Calculated properties

Q: What does DFT-PBEsol give for FeSi4 in Fmmm?
A: The average volume per atom is 13.9 Å³ per atom.

Q: What does TM give for La2LuO3 in P-3m1?
A: The average volume per atom is 15.5 Å³ per atom.

As measured, BiSCl (Pnma) has a volume of 25.79 Å³/atom (diffraction).
Q: What does rVV10 give for BiSCl in P3m1?
A: The average volume per atom is 28.3 Å³ per atom.

Q: What does SevenNet-l3i5 (machine-learned potential) give for CaPdSn in P4/nmm?
A: The average volume per atom is 25.0 Å³ per atom.

Q: What does PET-OMAD-S (machine-learned potential) give for GaAl2As3 in I-4m2?
A: The average volume per atom is 22.9 Å³ per atom.

Task: estimate the DFT (r2SCAN) result for In2AsBi in I-42d.
Answer: average volume per atom 33.1 Å³ per atom

Q: What does DFT (r2SCAN) give for GaAl2Sb3 in I-4m2?
A: The average volume per atom is 29.3 Å³ per atom.

Task: estimate the DFT (r2SCAN) result for V4GeTe8 in F-43m (remark: doubtful).
Answer: average volume per atom 27.0 Å³ per atom

Q: What does DFT (r2SCAN) give for Rb2CuAgZn2Se4 in C2/m (-2.4% strain applied along the [100] axis)?
A: The average volume per atom is 26.6 Å³ per atom.

Task: estimate the DFT (r2SCAN) result for SrRuGe3 in I4mm.
Answer: average volume per atom 20.3 Å³ per atom

Q: What does PET-OMAD-S+D3(BJ) (machine-learned potential) give for BSeCl in Amm2 (remark: doubtful: it relaxed to a cell whose proportions differ from the given one's by over 8%)?
A: The average volume per atom is 22.4 Å³ per atom.

Experimentally, unstrained La2O3 (Ia-3) has a volume of 18.62 Å³/atom (diffraction).
Task: estimate the MS1 result for hexagonal La2O3 in P-3m1 (-3% strain applied along the [11-20] axis).
Answer: average volume per atom 16.4 Å³ per atom

When MoTe2 (P63/mmc) is measured, the volume is 24.96 Å³/atom (diffraction).
Q: What does DFT (LDA) give for MoTe2 in P-6m2?
A: The average volume per atom is 26.8 Å³ per atom.

Task: estimate the DFT (LDA) result for CdI2-type HfS2.
Answer: average volume per atom 20.3 Å³ per atom

Q: What does rVV10 give for W2MnS4Se2 in P3m1 (remark: not the ground state)?
A: The average volume per atom is 19.4 Å³ per atom.

Q: What does DFT-PBEsol give for In3Ga2N5 in Imm2?
A: The average volume per atom is 13.7 Å³ per atom.